DFT results

antifluorite sodium telluride, +2.4% axial strain in the [111] direction | DFT-PBE | cell volume per atom 33.4 Å³ per atom; vs lab value: unstrained Na2Te (Fm-3m): volume 32.42 Å³/atom (diffraction)
SnSi₄Ge₅ in I4̄m2, under biaxial strain of -2.4% in the (001) plane | DFT-PBE | cell volume per atom 22.6 Å³ per atom
eta-MgZn₂ | MACE-MPA-0 (machine-learned potential) | cell volume per atom 16.5 Å³ per atom; vs lab value: volume 16.23 Å³/atom (diffraction)
Sn₂PbSiO₈ in I4̄m2 | DFT-PBEsol | cell volume per atom 12.2 Å³ per atom
Ca₃Au₈ in Im3̄m | DFT-r2SCAN | cell volume per atom 22.4 Å³ per atom
BaSrFeBiO₆ in F4̄3m | CHGNet 0.3.0 (machine-learned potential) | cell volume per atom 14.3 Å³ per atom
TiGa₃N₄ in Pm3̄m | GFN1-xTB (tight binding) | cell volume per atom 10.0 Å³ per atom
MoFe in Cmmm | PET-OMat-S (machine-learned potential) | cell volume per atom 13.7 Å³ per atom